Calculated properties

compound  space group  system  theory  remark  result  expt.
rhombohedral Sc4PdZnAl2  No. 166  neutral Zn-on-Sc antisite defect (next to 4 Al, 3 Pd and 1 Zn), supercell size: 32 atoms, reference: pure elements  HSE  doubtful: it includes the strain energy of another functional's geometry  E_f 0.84 eV  -
tetragonal Zr2Co  No. 140  -  PET-OMat-S (machine-learned potential)  -  cell volume per atom 18.5 Å³ per atom  volume 18.62 Å³/atom (diffraction)
monoclinic double perovskite MgLa2HfO6  -  -  DD-r2SCANH  -  calculated width of the largest electronic gap close to E_F 7.172 eV; calculated energy separation between the highest filled and lowest empty states 7.172 eV  -
tetragonal ScTi2Ga4  No. 139  neutral Ga-on-Sc antisite defect, supercell size: 28 atoms, reference: pure elements  r²SCAN  -  E_f 2.85 eV  -